At the PBE+U level, Mn5Ni4Zn3O16 [P-4m2] shows a largest on-site spin moment of 4.470 Bohr magnetons. At the PBEsol level, cubic tantalum dioxide (TaO2) [Pa-3, No. 205] shows a near-Fermi-level density of states (DOS, window half-width ≈ 0.4 eV) of 0.714 states/eV per atom. According to LDA, ThCr2Si2-type YIr2Si2 (external pressure of 6 GPa) has a calculated energy gap of 0.0 eV. As measured, YIr2Si2 (P4/nmm) at ambient pressure has a band gap of 0 eV (a metal, no gap). At the PBE level, tetragonal NbMnCo3Cu3 [P-4m2, No. 115] (remark: doubtful: it includes the strain energy of another functional's geometry) shows a formation enthalpy of 0.1 eV atom⁻¹. According to LDA, alpha-quartz germanium dioxide [P3_221, No. 154] has a cell volume per atom of 13 Å^3/atom. In the lab, it shows a volume of 13.54 Å³/atom (298 K, diffraction). According to PBEsol, monoclinic ordered Hf0.5Ti0.5O2 [Pc, No. 7] (-1.5% (010) biaxial strain, out-of-plane dimension fixed) has a mean nearest-neighbour distance of 1.900 angstrom, a minimum first-shell coordination distance d_min of Ti of 1.823 angstrom and a longest Ti–X distance (X = first-shell neighbor) of 2.159 angstrom. At the r2SCAN level, monoclinic Na4FeO3 [Cc, No. 9] shows a magnetic moment of 0.5 μB per atom. At the LDA level, cubic ordered CdTe0.75Se0.25 [P-43m, No. 215] (biaxially strained by +3% in the (111) plane) (remark: without LO-TO splitting) shows a maximum zone-center phonon frequency (no LO-TO splitting) of 166 cm^-1. According to PBE, monoclinic Ni2Cu3 [C2/m, No. 12] (biaxially strained by -0.75% in the (100) plane) has a strain energy of 0.829 meV/atom and an average in-plane normal stress (+ tensile, − compressive) of -1.969 GPa. At the TPSS level, monoclinic In2GaAlN4 [Pm, No. 6] shows a calculated energy gap of 0.5 eV. At the MACE-MPA-0 (machine-learned potential) level, cubic MoAg6 [Fm-3m, No. 225] shows a cell volume per atom of 20 Å^3/atom. According to PBE, monoclinic ordered Ge0.5Si2.5N4 [Pm, No. 6] (-3.6% (001) biaxial strain, out-of-plane dimension fixed) has an electron effective mass of 0.78 m₀. According to PBE, monoclinic H4MnO2BrCl [Cm, No. 8] (uniaxially strained by +1.5% along [010]) has a magnetic moment of 0.6 μB per atom. According to PBEsol, orthorhombic ordered CdSe0.5Te0.5 [Pmn2_1, No. 31] has a lowest Γ-point phonon frequency excluding acoustic modes (imaginary reported as negative) of 26.12 cm^-1. At the PET-OMat-S (machine-learned potential) level, Ca6SnGeO2 [I4/mmm] shows a cell volume per atom of 22 Å^3/atom. At the MACE-MPA-0 (machine-learned potential) level, wurtzite aluminum antimonide shows an arithmetic mean of the Voigt and Reuss shear moduli of 24.27 GPa, a modulus of elasticity (Hill average) of 62.92 GPa, a second-order elastic constant C11 of 85.84 GPa, a second-order elastic constant C12 of 39.18 GPa, a second-order elastic constant C13 of 30.78 GPa and a second-order elastic constant C33 of 90.81 GPa. In the lab, AlSb (F-43m) shows a shear modulus of 31.9 GPa and a Young's modulus of 83 GPa (polycrystal, 298 K). At the PBEsol level, MgSc2S4 [Fd-3m] (remark: without LO-TO splitting) shows a maximum zone-center phonon frequency (no LO-TO splitting) of 364 cm^-1. According to r2SCAN, rhombohedral silver aluminate (AgAlO2) [R-3m, No. 166] has a unit cell dimension a of 2.859 angstrom, a lattice parameter c of 17.67 angstrom, a calculated density of 6.644 g/cm3 and a mean nearest-neighbour distance of 2.080 angstrom. In experiments on AgAlO2 (R-3m), a = 2.887, c = 18.316 Å (3-layer polytype, powder XRD). According to GFN1-xTB (tight binding), trigonal Al3P2As [P3m1, No. 156] (uniaxially strained by -1.5% along [0001]) has a lowest Γ-point phonon frequency excluding acoustic modes (imaginary reported as negative) of 58.99 cm^-1. According to HSE06@PBE, wurtzite ZnS [P63mc] (-1.5% uniaxial strain along [1-100]) has a calculated energy gap of 3.2 eV. In experiments on unstrained ZnS (2H, P63mc), the band gap is 3.91 eV (2 K, gap at Gamma). According to LDA, trigonal Cu2ScGaO4 [P-3m1, No. 164] has a cell volume per atom of 11 Å^3/atom. According to PBEsol, WVSe2Te2 [P-6m2] (no spin) (remark: doubtful: it includes the strain energy of another functional's geometry) has an energy difference E − E_FM (reference initialized as FM) of 16.38 meV per V atom. According to PBE, rhombohedral Co2Cu3 [R-3m, No. 166] (biaxially strained by +0.5% in the (0001) plane) has a unit cell dimension a of 2.523 angstrom, a lattice parameter c of 31.62 angstrom, a calculated density of 8.816 g/cm3, a mean nearest-neighbour distance of 2.523 angstrom, a minimum first-shell coordination distance d_min of Cu of 2.523 angstrom and a longest Cu–X distance (X = first-shell neighbor) of 2.581 angstrom. At the PBE level, cubic SRO (SrRuO3) [Pm-3m, No. 221] (at the lattice parameters of SrHfO3) shows a near-Fermi-level density of states (DOS, window half-width ≈ 0.2 eV) of 0.347 states/eV per atom, a spin polarization around the Fermi energy of -29.08 % and a largest on-site spin moment of 1.713 Bohr magnetons. As measured, unstrained SrRuO3 (Pnma) has an ordered moment of 1.4 μB (for Ru, neutron powder diffraction).